First-principles data

| formula | space group | case | observed | theory | remark | result |
|---|---|---|---|---|---|---|
| HfSiO4 | I41/amd | +1% uniaxial strain along [001], other dimensions held | - | HSE06 hybrid DFT | - | calculated E_g (direct) 7.604 eV; strain energy per atom 1.501 meV per atom; uniaxial tensile stress (negative in compression) 4.960 GPa |
| 3R-TaSe2 | R3m | at 6 GPa | TaSe2 (R3m) at ambient pressure: band gap 0 eV (a metal, no gap) | HSE06+D3(BJ) | - | calculated VBM–CBM gap 0.00 eV |
| tetragonal NbW4Mo5 | P4/mmm | under uniaxial strain of +2% in the [001] direction | - | SCAN+rVV10 | - | DOS within ~0.2 eV of E_F 0.572 states/eV per atom |
| rhombohedral Y3Au2Al7 | R-3m | - | - | PET-MAD-S 1.6 (machine-learned potential) | - | lowest zone-center optical phonon frequency (negative if imaginary) 78.60 cm⁻¹ |
| rhombohedral Al3B2P3As2 | R3m | - | - | HSE06 hybrid DFT | - | calculated E_g (direct) 1.412 eV |
| tetragonal Mn2Co3Ni5 | P4/mmm | - | - | MACE-MPA-0 (machine-learned potential) | without LO-TO splitting | ω_max(Γ) 245 cm⁻¹ |
| BaVAsO6 | P312 | - | - | HSE06 hybrid DFT | - | unit cell dimension a 4.972 Å; lattice parameter c 5.741 Å; crystal density 4.852 g/cm^3; average nearest-neighbour interatomic distance 1.930 Å |
| Ti3Ru | Immm | - | - | r²SCAN+SOC | - | DOS within ~0.2 eV of E_F 1.002 states/eV per atom |
| trigonal Zr3Pt2NiSi3 | P3m1 | - | - | DFT (PBEsol) | - | elastic stiffness coefficient c13 112.1 GPa; elastic stiffness coefficient c33 272.2 GPa; elastic stiffness coefficient c44 70.19 GPa; isotropic Poisson ratio (VRH) 0.310; longitudinal wave speed c_L in a polycrystal 5.571 km/s; polycrystalline transverse sound velocity 2.926 km/s |
| trigonal CaAg2S2 | P-3m1 | at a pressure of 20 GPa | - | DFT (PBEsol) | - | atomic volume 16.5 Å³/atom |
| Nb2Rh | Fmmm | - | - | PET-OMat-S (machine-learned potential) | - | shear modulus (VRH average) 54.00 GPa; VRH-averaged elastic modulus E 148.2 GPa; isotropic Poisson ratio (VRH) 0.372; longitudinal wave speed c_L in a polycrystal 5.280 km/s; polycrystalline transverse sound velocity 2.385 km/s; Debye temperature from elastic wave velocities 312.4 K |
| monoclinic La4SbP2Te | P2/m | - | - | DFT (PBEsol) | - | incompressibility 69 GPa |